Simulation summary

- CdZn6Al (space group P-6m2): DFT-r2SCAN atomic volume 16 Å3/atom
- tetragonal Ga₂Fe (space group No. 131): DFT-r2SCAN atomic volume 15 Å3/atom
- triclinic (C₄H₄N₂)(C₂Br₄) (space group No. 2): r2SCAN+rVV10 atomic volume 16 Å3/atom
- rhombohedral PaBiRa₂O₆ (space group No. 148): DFT-r2SCAN atomic volume 18 Å3/atom
- monoclinic Fe₃Sr₃O₈ (space group No. 8): r2SCAN+U+rVV10 atomic volume 12 Å3/atom
- CaBr2 (space group P-3m1): r2SCAN+rVV10 atomic volume 32 Å3/atom; vs experiment: CaBr2 (Pnnm): volume = 32.74 Å³/atom (diffraction)
- Cr(SO4)(OH) (space group C2/c): DFT-r2SCAN atomic volume 10 Å3/atom
- cubic CdCsP (space group No. 198): r2SCAN+rVV10 atomic volume 31 Å3/atom
- orthorhombic PbOHBr (space group No. 62): r2SCAN+rVV10 atomic volume 19 Å3/atom
- orthorhombic SnTl₂Li₂Te₄ (space group No. 42): r2SCAN+rVV10 atomic volume 30 Å3/atom
- tetragonal Ir₄LaB₄ (space group No. 86): DFT-r2SCAN atomic volume 13 Å3/atom; vs experiment: volume = 12.99 Å³/atom (diffraction)
- tetragonal SnNi₂Zr₂ (space group No. 127): DFT-r2SCAN atomic volume 17 Å3/atom; vs experiment: volume = 17.05 Å³/atom (diffraction)
- cubic PtSrSi (space group No. 198): DFT-r2SCAN atomic volume 23 Å3/atom
- monoclinic CuCrO₅As (space group No. 15): r2SCAN+U atomic volume 11 Å3/atom
- orthorhombic VTiCsF₆ (space group No. 74): DFT-r2SCAN atomic volume 16 Å3/atom
- cubic Ni₂AgKF₆ (space group No. 225): r2SCAN+U atomic volume 13 Å3/atom
- S2O2Cl5 (space group P1): r2SCAN+D4 atomic volume 25 Å3/atom
- CaCuO(PO4) (space group C2/c): DFT-r2SCAN atomic volume 11 Å3/atom
- tetragonal FeZr₂H₅ (space group No. 87): DFT-r2SCAN atomic volume 9 Å3/atom
- orthorhombic PdK₂O₂ (space group No. 71): DFT-r2SCAN atomic volume 16 Å3/atom
- monoclinic Sn₂SiO₄ (space group No. 15): r2SCAN+U atomic volume 18 Å3/atom
- TiTe2 (space group P-3m1): r2SCAN+D4 atomic volume 28 Å3/atom
- tetragonal Pt₃NdB (space group No. 99): DFT-PBE atomic volume 17 Å3/atom; vs experiment: volume = 16.06 Å³/atom (diffraction)
- rock-salt CrN (space group Fm-3m): DFT-r2SCAN atomic volume 9 Å3/atom; vs experiment: volume = 8.92 Å³/atom (diffraction)